Simulation summary

compound	space group	functional	bulk modulus [GPa]	experimental value
TaC	#225	r2SCAN	336	bulk modulus = 330 GPa
Ta2N	#162	r2SCAN	298	Ta2N (phase not stated): bulk modulus = 360 GPa
Ti2AlC	#194	r2SCAN	147	Ti2AlC (MAX phase, P63/mmc): bulk modulus = 144 GPa
HfC	Fm-3m	r2SCAN	245	bulk modulus = 242 GPa (B1 NaCl, 298 K)
Os	P63/mmc	r2SCAN	427	bulk modulus = 405 GPa (300 K, resonant ultrasound spectroscopy and pulse-echo)
TaN	#187	r2SCAN	357	TaN (P-62m): bulk modulus = 288 GPa (powder, synchrotron X-ray diffraction in a diamond anvil cell)
ZrN	Fm-3m	r2SCAN	262	bulk modulus = 249 GPa (cubic rocksalt)
Ta5N6	P63/mcm	r2SCAN	306	bulk modulus = 287 GPa (powder, synchrotron XRD in a diamond anvil cell to 41 GPa)
Re	#194	r2SCAN	387	Re (phase not stated): bulk modulus = 372 GPa (measurement temperature between 1 and 300 K)